Sc-Co-Ga compound Sc3Co2Ga (space group P4/mmm), ε_[001] = -1.2%, uniaxial | r²SCAN | average volume per atom: 16.7 A^3/atom
Si2Se3S (space group C2) | PBEsol | ε(0): 8.9
tantalum nickel silicide (Ta2NiSi2) (space group Immm) | r²SCAN | formation energy per atom: -0.69 eV per atom
GeC (space group R3m) | DD-r2SCANH | computed direct band gap: 4.483 eV
rock-salt CsBr (space group Fm-3m) | HSE06 | computed band gap Eg: 5.37 eV [experiment: CsBr (Pm-3m): band gap = 7.3 eV]
Ca2CdO3 (space group Immm) | r²SCAN | average volume per atom: 13.6 A^3/atom
Ba2Cd6BiSb (space group Amm2) | r²SCAN | average volume per atom: 29.8 A^3/atom
Sb2Se2Te (space group R3m), ε_[0001] = -3%, uniaxial | r2SCAN+D3(BJ) (remark: without LO-TO splitting) | highest-frequency Γ mode without LO–TO splitting: 193 cm⁻¹
V2MoFe (space group Fm-3m) | LDA (remark: without LO-TO splitting) | highest-frequency Γ mode without LO–TO splitting: 273 cm⁻¹
Pd5InSb (space group P4/mmm) | BEEF-vdW | density of states N(E) averaged over approximately EF ± 0.2 eV: 0.222 states/eV per atom
magnesium cadmium telluride (Mg3CdTe4) (space group P-43m) | OFR2 | average volume per atom: 33.2 A^3/atom
Al2In2P3As (space group P3m1) | HSE06 (remark: without LO-TO splitting) | highest-frequency Γ mode without LO–TO splitting: 439 cm⁻¹
Hf-Mo-W-Co compound Hf6MoWCo4 (space group I4/mmm) | BEEF-vdW | elastic tensor component C33: 268.1 GPa | elastic tensor component C44: 54.49 GPa | νH: 0.339 | longitudinal wave speed cL in a polycrystal: 4.285 km s⁻¹ | speed of sound (shear waves, polycrystal): 2.118 km s⁻¹ | elastic-constant Debye temperature TD: 276.9 K
Pt-Cu-Ga compound PtCuGa4 (space group P4/mmm) | PBEsol | average volume per atom: 16.6 A^3/atom
In3BN4 (space group P-43m) | r²SCAN | excess enthalpy over a mechanical mixture of F-43m BN and F-43m InN: 327.6 meV per atom
Co-Pt compound CoPt3 (space group C2/m), (001) biaxial strain, ε = +2.4% | HSE12s | total magnetic moment per atom: 0.89 μ_B/atom [experiment: unstrained Co0.25Pt0.75 (Pm-3m): saturation moment per atom = 0.7 μB]
CaCo2Si2 (space group I4/mmm) | HSE06 | average volume per atom: 14.7 A^3/atom
ScSbO4 (space group Cmmm), (010) biaxial strain, ε = -2% | r²SCAN | strain energy Es: 19.37 meV per atom | avg. in-plane stress (+ = tension): -13.19 GPa
lithium strontium arsenide (LiSrAs) (space group P4/nmm) | LDA | average volume per atom: 21.8 A^3/atom [experiment: LiSrAs (Pnma): volume = 23.13 Å³/atom (295 K, diffraction)]
Au4Se4BrCl3 (space group P1) | LDA (remark: doubtful: it includes the strain energy of another functional's geometry) | excess enthalpy over a mechanical mixture of P-1 AuSeCl and P-1 AuSeBr: 0.972 meV per atom
Ta2NbSe6H3 (space group Cm) | LDA (remark: doubtful) | electron effective mass m*: 0.56 m0
magnesium platinum silver germanide (Mg4PtAgGe2) (space group P-6m2) | optB86b-vdW | density of states N(E) averaged over approximately EF ± 0.2 eV: 0.362 states/eV per atom
Hf3Te2Se (space group R32) | LDA | softest optical mode frequency at q = 0 (negative if unstable): 93.18 cm⁻¹
BaAsF (space group Cmcm), (001) biaxial strain, ε = +2% | r²SCAN | d_max from F to its first coordination shell: 2.704 Å | lattice strain Δd/d0 of the (001) planes: -0.688 %
HfZrCS (space group P6_3mc) | r²SCAN | formation energy per atom: -1.57 eV per atom
La-Sc-Mo compound LaScMo10 (space group I4/mmm) | HSE06 | computed band gap Eg: 0.00 eV
TiIrCu2 (space group P4/mmm) | HSE06 | density of states N(E) averaged over approximately EF ± 0.2 eV: 0.554 states/eV per atom | ⟨vF⟩: 3.737 10⁵ m/s
B2 RhGa (space group Pm-3m) | r²SCAN | formation energy per atom: -0.73 eV per atom [experiment: formation enthalpy = -146 kJ/mol (give or take 0.024, by direct synthesis calorimetry)]
GaAl2P2As (space group I-4m2) | GFN1-xTB (tight binding) | softest optical mode frequency at q = 0 (negative if unstable): 77.60 cm⁻¹
MoCrN (space group P4/nmm), on the lattice of NbCrN | PBEsol | softest optical mode frequency at q = 0 (negative if unstable): 96.61 cm⁻¹
strontium calcium oxide (SrCaO4) (space group C2) | PBEsol+D3(BJ) | electron effective mass m*: 1.13 m0
LaSb2O4Cl (space group P4/mmm) | mBJ | orientationally averaged effective hole mass (harmonic average): 0.887 m0